W4O10(PO4) (P212121): calculated and measured properties

Volume: calculated: r2SCAN 13.74 Å³/atom; r2SCAN+U 13.72 Å³/atom | experiment: 13.56 Å³/atom (diffraction)